FePt$_3$Ni$_{12}$ in P4/mmm | r2SCAN meta-GGA (remark: doubtful: it includes the strain energy of another functional's geometry) | formation energy: -0.09 eV/atom
CsNaBr2 in P4/nmm, +1.5% biaxial strain in the (001) plane | N12-SX | calculated band gap: 5.03 eV
palladium diselenide in P2$_1$/c, (010) in-plane biaxial strain of -1% | rVV10 | longest distance from Pd to its first shell of neighbours: 2.520 Å | strain normal to the (010) plane: 0.476 %
bismuth telluride in P2$_1$/m | PBEsol0 | calculated band gap: 1.94 eV [expt.: Bi2Te3 (R-3m): band gap = 0.13 eV (298 K)]
lanthanum stannate pyrochlore, -3% [110] uniaxial strain | HSE06 hybrid DFT | volume: 13.7 Å³/atom
NbMoB$_2$ in Amm2 | mBEEF | calculated band gap: 0.00 eV
Mn2GeSn in P4/mmm | DFT (PBEsol) (remark: not the ground state) | formation energy: 0.14 eV/atom
YHBrI in P$\bar{3}$m1 | rev-vdW-DF2 | volume: 24.1 Å³/atom
Eu$_2$BiSb$_2$ in Immm, at p = 2 GPa | DFT (PBEsol) | density of states within about 0.2 eV of the Fermi level: 1.857 states/eV per atom | spin polarisation near the Fermi level: 81.29 % | largest spin moment on one atom: 6.512 μB
Fe$_3$Ga in Pm$\bar{3}$n | r2SCAN meta-GGA | volume: 12.2 Å³/atom [expt.: Fe3Ga (Pm-3m): volume = 12.45 Å³/atom (diffraction)]
LaNi$_4$Ge in Cmmm | r2SCAN meta-GGA (remark: doubtful: it includes the strain energy of another functional's geometry) | formation energy: -0.44 eV/atom
ZrCoZn$_5$ in P4/mmm | MACE-MPA-0 (machine-learned potential) | lowest optical phonon at the zone centre (negative if imaginary): 74.90 cm⁻¹
C$_5$FeO$_5$ in C2/c, at p = 1 GPa | LAK (remark: doubtful) | hole mass (harmonic mean over directions): 5.838 m_e
LiIrS$_2$ in P$\bar{3}$m1 | r2SCAN meta-GGA | bulk modulus: 81 GPa
Cs$_2$Zn$_2$SbP in P$\bar{6}$m2, lattice parameters set to Cs$_2$Zn$_2$AsP values | r2SCAN meta-GGA | reflectance at 589 nm: 29.50 % | refractive index at 589 nm: 3.133 | extinction coefficient at 589 nm: 0.832 | refractive index at 193 nm: 1.544 | extinction coefficient at 193 nm: 1.810
FePt2Pd6 in C2/m | r2SCAN meta-GGA | density: 13.57 g/cm³ | mean distance to the nearest neighbour: 2.702 Å | lattice constant a: 8.691 Å | lattice constant b: 3.895 Å | lattice constant c: 8.243 Å | β of the conventional cell: 107.9 °